Q: What does GGA-PBEsol give for Nb2ZrCN2 (space group P3m1) (remark: without LO-TO splitting)?
A: The top zone-centre optical mode is 633 cm-1.

Experiment gives unstrained SnO2 (rutile, P42/mnm) a highest zone-centre phonon of 782 cm⁻¹ (single crystal, B2g).
Q: What does rigid-ion Morse (force field) give for rutile SnO2 (space group P42/mnm) (-0.5% uniaxial strain along [001]) (remark: without LO-TO splitting)?
A: The top zone-centre optical mode is 858 cm-1.

Q: What does PET-OMat-S (machine-learned potential) give for tetragonal YC2 (space group I4/mmm) (remark: without LO-TO splitting)?
A: The top zone-centre optical mode is 1639 cm-1.

As measured, ZnO (P63mc) at ambient pressure has a highest zone-centre phonon of 551.7 cm⁻¹ (single crystal, 10 K, inelastic neutron scattering).
Q: What does PET-OMAD-S (machine-learned potential) give for B3 ZnO (1.5 GPa) (remark: without LO-TO splitting)?
A: The top zone-centre optical mode is 388 cm-1.

Task: estimate the PET-OMat-S (machine-learned potential) result for trigonal MoVTaP₃ (space group P3m1, no. 156) (remark: without LO-TO splitting).
Answer: top zone-centre optical mode 422 cm-1

Task: estimate the PET-OMAD-S (machine-learned potential) result for rhombohedral WSiC₂ (space group R3m, no. 160) (remark: without LO-TO splitting).
Answer: top zone-centre optical mode 771 cm-1

Experiment gives MgAl2O4 (cubic spinel, Fd-3m) at ambient pressure a highest zone-centre phonon of 768 cm⁻¹ (single crystal, confocal Raman).
Task: estimate the GGA-PBEsol result for MgAl2O4 spinel (space group Fd-3m) (at 1.5 GPa) (remark: without LO-TO splitting).
Answer: top zone-centre optical mode 753 cm-1

Q: What does GGA-PBEsol give for C15 LaPt2 (space group Fd-3m) (remark: without LO-TO splitting)?
A: The top zone-centre optical mode is 208 cm-1.

When FeSi (cubic B20, P213) at ambient pressure is measured, the highest zone-centre phonon is 436 cm⁻¹ (Raman scattering).
Task: estimate the GGA-PBEsol result for B20 FeSi (16 GPa) (remark: without LO-TO splitting).
Answer: top zone-centre optical mode 525 cm-1

Q: What does MACE-MPA-0 (machine-learned potential) give for MgRu2 (space group Fd-3m) (remark: without LO-TO splitting)?
A: The top zone-centre optical mode is 242 cm-1.

Task: estimate the r²SCAN result for Hf3WAl2C2 (space group P3m1) (remark: without LO-TO splitting).
Answer: top zone-centre optical mode 628 cm-1

Q: What does PET-OMat-S (machine-learned potential) give for Ti3CdN (space group Pm-3m) (remark: without LO-TO splitting)?
A: The top zone-centre optical mode is 600 cm-1.

Task: estimate the GGA-PBE result for hcp Lu (remark: without LO-TO splitting).
Answer: top zone-centre optical mode 121 cm-1

Q: What does SevenNet-l3i5 (machine-learned potential) give for TaNbC2 (space group P-6m2) (remark: without LO-TO splitting)?
A: The top zone-centre optical mode is 723 cm-1.

Task: estimate the r²SCAN result for L12 In₃Y (remark: without LO-TO splitting).
Answer: top zone-centre optical mode 164 cm-1

In experiments on unstrained PbTe (rock salt, Fm-3m), the highest zone-centre phonon is 18 cm⁻¹ (5 K, optical spectroscopy).
Q: What does GGA-PBEsol give for B1 PbTe (+1.5% (001) biaxial strain, out-of-plane dimension fixed) (remark: without LO-TO splitting)?
A: The top zone-centre optical mode is 45 cm-1.

As measured, Sn (alpha-Sn, diamond structure, Fd-3m) has a highest zone-centre phonon of 197 cm⁻¹ (film, Raman spectroscopy).
Task: estimate the GGA-PBE result for alpha-Sn (+3% (001) biaxial strain, out-of-plane dimension fixed) (remark: without LO-TO splitting).
Answer: top zone-centre optical mode 161 cm-1

Q: What does MACE-MPA-0 (machine-learned potential) give for AlZrCN (space group R3m) (remark: without LO-TO splitting)?
A: The top zone-centre optical mode is 622 cm-1.

Task: estimate the SevenNet-l3i5 (machine-learned potential) result for rhombohedral CdCSe₃ (space group R-3c, no. 167) (remark: doubtful: it relaxed to a cell whose proportions differ from the given one's by over 8%; without LO-TO splitting).
Answer: top zone-centre optical mode 650 cm-1

As measured, SiO2 (P42/mnm) at ambient pressure has a highest zone-centre phonon of 966.2 cm⁻¹ (Raman).
Q: What does GGA-PBEsol give for stishovite (SiO₂) (2.5 GPa) (remark: without LO-TO splitting)?
A: The top zone-centre optical mode is 936 cm-1.

Task: estimate the GGA-PBEsol result for half-Heusler NiScSb (under uniaxial strain of -1.2% in the [001] direction) (remark: without LO-TO splitting).
Answer: top zone-centre optical mode 257 cm-1

Q: What does GGA-PBEsol give for orthorhombic Al₆WTi (space group Cmmm, no. 65) (remark: without LO-TO splitting)?
A: The top zone-centre optical mode is 403 cm-1.

Q: What does MACE-MPA-0 (machine-learned potential) give for TaMoW2 (space group P4/mmm) (remark: without LO-TO splitting)?
A: The top zone-centre optical mode is 213 cm-1.

As measured, LuPO4 (I41/amd) at ambient pressure has a highest zone-centre phonon of 1067 cm⁻¹ (295 K, micro-Raman).
Task: estimate the GGA-PBEsol result for zircon-type LuPO4 (space group I41/amd) (at 12 GPa) (remark: without LO-TO splitting).
Answer: top zone-centre optical mode 1104 cm-1

Task: estimate the DFT-LDA result for NiAs-type PtSn (space group P63/mmc) (remark: without LO-TO splitting).
Answer: top zone-centre optical mode 194 cm-1

Q: What does GGA-PBEsol give for tetragonal HgCdS₂ (space group P-4m2, no. 115) (remark: without LO-TO splitting)?
A: The top zone-centre optical mode is 279 cm-1.

Q: What does PET-OMAD-S (machine-learned potential) give for CsCl-type RuSi (under uniaxial strain of +0.75% in the [110] direction) (remark: without LO-TO splitting)?
A: The top zone-centre optical mode is 252 cm-1.

Measurements on WZnBa2O6 (Fm-3m) find a highest zone-centre phonon of 822 cm⁻¹ (powder, Raman).
Task: estimate the GGA-PBEsol result for cubic WZnBa₂O₆ (space group Fm-3m, no. 225) (remark: without LO-TO splitting).
Answer: top zone-centre optical mode 810 cm-1

Task: estimate the PET-OMAD-S (machine-learned potential) result for tetragonal TaAu (space group P4/mmm, no. 123) (remark: without LO-TO splitting).
Answer: top zone-centre optical mode 150 cm-1

In experiments on NbC (Fm-3m) at ambient pressure, the zone-centre TO phonon is 17 THz (zone-centre optical mode, TO and LO not distinguished).
Q: What does MEAM (force field) give for rock-salt NbC (space group Fm-3m) (at 6 GPa) (remark: without LO-TO splitting)?
A: The top zone-centre optical mode is 534 cm-1.

Q: What does PET-OMAD-S (machine-learned potential) give for tetragonal ZrCo₂Si₂ (space group I4/mmm, no. 139) (20 GPa) (remark: without LO-TO splitting)?
A: The top zone-centre optical mode is 595 cm-1.

Task: estimate the GGA-PBEsol result for trigonal Zn₂CaSb₂ (space group P-3m1, no. 164) (6 GPa) (remark: without LO-TO splitting).
Answer: top zone-centre optical mode 213 cm-1